DFT results

According to PET-OMAD-S+D3(BJ) (machine-learned potential), CSe2 [Cmce] (at 3 GPa) (remark: doubtful: it relaxed to a cell whose proportions differ from the given one's by over 8%) has a lowest optical phonon at the zone centre (negative if imaginary) of 53.81 cm⁻¹. According to optPBE-vdW, the Hf-Sn compound HfSn2 [Cmcm, No. 63] has a volume of 23 Å³ per atom. At the PBEsol level, Nb2CoIr3 [C2/m] shows a net magnetic moment of 0.1 μB per atom. According to r2SCAN, Y2TeSeF2 [C2/m, No. 12] (biaxial ε∥ = -0.5%, (010) plane) has a static dielectric constant of 18. According to r2SCAN, the indium aluminum arsenide InAl2As3 [Imm2, No. 44] has a lowest optical phonon at the zone centre (negative if imaginary) of 71.62 cm⁻¹, a mean lattice thermal conductivity at 300 K of 26.03 W/(m K) and a mean lattice thermal conductivity at 300 K with a single isotope of each element of 26.09 W/(m K). Experimentally, unstrained Ga2O3 (C2/m) has a volume of 10.44 Å³/atom (273 K, diffraction). According to GFN1-xTB (tight binding), beta-Ga2O3 [C2/m] (-1.6% uniaxial strain along [100]) has a volume of 11 Å³ per atom. According to PBEsol+D3, BaS3 [Aea2] has a formation energy of -1.3 eV per atom. At the PBEsol level, the magnesium cadmium zinc telluride MgCdZn2Te4 [P-4m2, No. 115] shows a bulk modulus of 44 GPa. According to optB88-vdW, Sc2SeS [P63/mmc] has a formation energy of -2.0 eV per atom. At the HSEsol+SOC level, Sr2Ru4Ge2AsP [Amm2, No. 38] shows a volume of 18 Å³ per atom. According to PET-OMAD-S (machine-learned potential), the strontium gallium phosphide SrGa2P2 [P63/mmc, No. 194] has a shear modulus (Hill average) of 45.10 GPa, a Young's modulus (Hill average) of 108.0 GPa, an elastic constant C11 of 120.3 GPa, an elastic constant C12 of 32.49 GPa, an elastic constant C13 of 26.66 GPa and an elastic constant C33 of 121.8 GPa. According to optB88-vdW, the thallium cadmium zinc fluoride Tl2CdZnF6 [P4/mmm, No. 123] has a shear modulus (Hill average) of 27.60 GPa, a Young's modulus (Hill average) of 74.16 GPa, an elastic constant C11 of 136.2 GPa, an elastic constant C12 of 52.07 GPa and an elastic constant C13 of 50.36 GPa. At the LDA level, Sr4Br3ClI4 [P1, No. 1] (remark: doubtful: it includes the strain energy of another functional's geometry) shows an energy of mixing from SrBrI and SrClI in the C2/m structure of 11.72 meV/atom. At the HSE06 level, the calcium aluminum nitride Ca2AlN4 [I4/mmm, No. 139] (in the Ca2AlO4 lattice) shows a density of states within about 0.2 eV of the Fermi level of 0.546 states/eV per atom. At the mBEEF level, Ca6Pb2NF [Fm-3m] shows a formation energy of -1.3 eV per atom. According to r2SCAN, WRuIr2 [Ama2] has a resistivity at 300 K of 12 μΩ cm. According to PBEsol, GaAl2BN4 [I-42m, No. 121] (at 6 GPa) has a lowest optical phonon at the zone centre (negative if imaginary) of 266.3 cm⁻¹, a mean electronic relative permittivity of 5.162, a mean lattice thermal conductivity at 300 K of 87.51 W/(m K), a lattice thermal conductivity across the c axis at 300 K of 92.59 W/(m K), a lattice thermal conductivity along the c axis at 300 K of 77.35 W/(m K) and a mean lattice thermal conductivity at 300 K with a single isotope of each element of 91.60 W/(m K). Experiment gives AuTi3 (A15, Pm-3n) a band gap of 0 eV (a metal, no gap). At the SCAN level, α-AuTi3 [Pm-3m, No. 221] shows a calculated band gap of 0.0 eV. According to HSEsol, Cu3Au-type ScIr3 (remark: without LO-TO splitting) has a highest zone-center phonon frequency of 268 cm⁻¹. According to rVV10, the nickel telluride Ni2Te [Cmcm, No. 63] (biaxial ε∥ = +1%, (010) plane) (remark: without LO-TO splitting) has a highest zone-center phonon frequency of 253 cm⁻¹. At the r2SCAN level, monoclinic Ba2BiTaO6 shows a lowest optical phonon at the zone centre (negative if imaginary) of 57.26 cm⁻¹, a mean electronic relative permittivity of 5.138 and a long-wavelength refractive index (mean over directions) of 2.267. At the PBEsol level, the sodium titanium fluoride Na2TiF6 [P-62m, No. 189] shows a formation energy of -3.0 eV per atom. At the PBEsol level, BaSrCdP2 [Cmc21] (remark: doubtful) shows a mean electronic relative permittivity of 9.900 and a long-wavelength refractive index (mean over directions) of 3.147. According to LC-ωPBE, the lithium lead iridium hydride LiPbIrH6 [F-43m, No. 216] has a volume of 11 Å³ per atom. According to PET-OMat-S (machine-learned potential), Al2SbAs [P-4m2, No. 115] (SL with (m, n) = (1, 1)) has a shear modulus (Hill average) of 32.72 GPa, a Young's modulus (Hill average) of 82.46 GPa, a Poisson's ratio (Hill average) of 0.260, a Vickers hardness (empirical estimate) of 4.940 GPa, a longitudinal speed of sound in a polycrystal of 5.096 km/s and a transverse speed of sound in a polycrystal of 2.901 km/s. At the SevenNet-l3i5 (machine-learned potential) level, Pb2CuO2F2 [I4/mmm, No. 139] (remark: without LO-TO splitting) shows a highest zone-center phonon frequency of 562 cm⁻¹. According to r2SCAN, NaPVO4 [I-4, No. 82] (in the NaBVO4 lattice) (remark: without LO-TO splitting) has a highest zone-center phonon frequency of 1082 cm⁻¹. According to PBEsol, the titanium platinum nitride Ti3PtN [Pmmm, No. 47] has a formation energy of -1.2 eV per atom. At the TASK level, Ga2BiSbO8 [Immm] shows a mean electron effective mass of 0.21 electron masses. According to HSE06, V2CSn MAX phase has a density of states within about 0.2 eV of the Fermi level of 0.382 states/eV per atom, a shear modulus (Hill average) of 81.14 GPa, a Young's modulus (Hill average) of 206.5 GPa, an elastic constant C11 of 252.3 GPa, an elastic constant C12 of 121.4 GPa and an elastic constant C13 of 84.33 GPa. According to PBEsol, InAl6P6As [R3m, No. 160] has a formation energy of -0.5 eV per atom. At the HSE06 level, NbCr2C2N [Amm2, No. 38] (in the NbW2C2N lattice) shows a density of states within about 0.2 eV of the Fermi level of 0.142 states/eV per atom.